Calculated properties

compound  space group  case  method  V/N [A^3/atom]  experimental value
Al1 Mn2 Sb1  P21  -  PBE  15.2  -
Hg2AsCl  R3m  -  MACE-MPA-0 (machine-learned potential)  31.6  -
Ge2 Ni1 Pt2  Amm2  at a pressure of 2.5 GPa  PBEsol  15.0  -
C1 Si4  Cm  -  GFN1-xTB (tight binding)  17.0  -
Li3In  I4/mmm  at 6 GPa  PET-OMat-S (machine-learned potential)  15.3  -
SiGa  I-4m2  -  PBEsol  16.5  -
B4NP2As  Amm2  at 8 GPa  PBE  10.4  -
C1 N3 Ti8  C222  biaxial ε∥ = +2.4%, (001) plane  PBEsol  12.9  -
Cu2 Ni1  Immm  -  PET-OMat-S (machine-learned potential)  11.4  -
cubic perovskite cesium lead iodide  -  at a pressure of 4 GPa  PBE  44.0  CsPbI3 (Pnma) at ambient pressure: volume = 47.46 Å³/atom (295 K, diffraction)
La3 O9 Sc2 Ti1  Cmmm  -  PBEsol  12.8  -
BP  P-6m2  -  r2SCAN+rVV10  16.4  BP (F-43m): volume = 11.68 Å³/atom (diffraction)
antimony telluride  R-3m  -  PBE+D3(BJ)  31.4  volume = 31.24 Å³/atom (diffraction)
WMo3S4Se4  Cm  +1.5% uniaxial strain along [001]  MACE-MPA-0+D3(BJ) (machine-learned potential)  19.2  -
Al2 S1 Se1  P-6m2  biaxial ε∥ = -1.2%, (0001) plane  PBE+D3(BJ)  22.5  -
indium phosphide  -  biaxial ε∥ = -1.5%, (001) plane  SevenNet-0 (machine-learned potential)  26.0  unstrained InP (F-43m): volume = 25.41 Å³/atom (diffraction)
thallium arsenic selenide  R3m  at a pressure of 2 GPa  r²SCAN  27.8  Tl3AsSe3 (R3m) at ambient pressure: volume = 28.50 Å³/atom (diffraction)
C1 Mo4 N3 Zr8  P-3m1  -  PET-OMAD-S (machine-learned potential)  15.6  -
La1 Ni2 Si3  P6/mmm  biaxial ε∥ = +2.4%, (0001) plane  PET-OMAD-S (machine-learned potential)  15.1  -
HZO  Cmmm  at a pressure of 8 GPa  PBEsol  12.1  -
VMoC  P3m1  -1% biaxial strain in the (11-20) plane  PBE  11.6  -
Nb4 Ni1 Si1  P4/mcc  -  MACE-MPA-0 (machine-learned potential)  16.3  -
SmMn2Si2  I4/mmm  -1% biaxial strain in the (001) plane  PBEsol  15.5  -
Na2 Pt1  P63/mmc  biaxial ε∥ = +1.5%, (10-10) plane  LDA  19.6  -